Compound; Space group; System; Theory; Remark; Result; observed
N6 Sc5 Y1; P-3m1; -; MACE-MPA-0 (machine-learned potential); without LO-TO splitting; highest-frequency Γ mode without LO–TO splitting 636 1/cm; -
zinc selenide; P6₄22; -; DFT (PBEsol); -; average volume per atom 20.2 A^3/atom; ZnSe (F-43m): volume = 22.76 Å³/atom (diffraction)
Cu1 In4; I4/mmm; -; r2SCAN meta-GGA; -; average volume per atom 22.5 A^3/atom; -
Hf1 N2 V1; P-6m2; -; optB88-vdW; without LO-TO splitting; highest-frequency Γ mode without LO–TO splitting 639 1/cm; -
Ba1 Hf1 Mg1 O6 Zr1; Pmmm; -; DFT (PBE); doubtful; hole effective mass mh* harmonically averaged over directions 1.418 m0; -
WZ gallium arsenide; -; biaxial ε∥ = -2%, (10-10) plane; HSE06@PBE; -; calculated Eg 1.17 eV; unstrained GaAs (phase not stated): band gap = 1.4 eV (cesiated surface)
Ba2 O6 Pb1 Ti1; P4/mmm; -; MACE-MPA-0 (machine-learned potential); -; "shear modulus (VRH average) 73.32 GPa; Hill-averaged Young's modulus 185.6 GPa; elastic stiffness c11 235.4 GPa; elastic stiffness c12 81.03 GPa; elastic stiffness c13 83.55 GPa; elastic stiffness c33 221.7 GPa"; -
ordered Zr₀.₅Ti₀.₅O₂; I-4m2; uniaxially strained by +1% along [110]; SevenNet-l3i5 (machine-learned potential); -; lowest zone-center optical phonon frequency (negative if imaginary) -172.7 1/cm; -
In1 O3 W1; Pm-3m; initially R-3c; DFT (PBE); -; average volume per atom 12.9 A^3/atom; -
antiperovskite Sc3InN; Pm-3m; +1% biaxial strain in the (001) plane, other dimensions held; DFT (PBEsol); -; "D(E) averaged from about 0.2 eV below to about 0.2 eV above EF 0.475 states/eV per atom; E_strain 2.856 meV/atom; half-trace of the in-plane stress tensor (compression negative) 2.734 GPa"; -
Ga2 In1 N3; C222; -; PET-OMat-S+D3(BJ) (machine-learned potential); -; average volume per atom 12.8 A^3/atom; -
boron nitride; -; ultrathin sheet, biaxial strain ε∥ = -1%; GFN1-xTB (tight binding); without LO-TO splitting; highest-frequency Γ mode without LO–TO splitting 1315 1/cm; -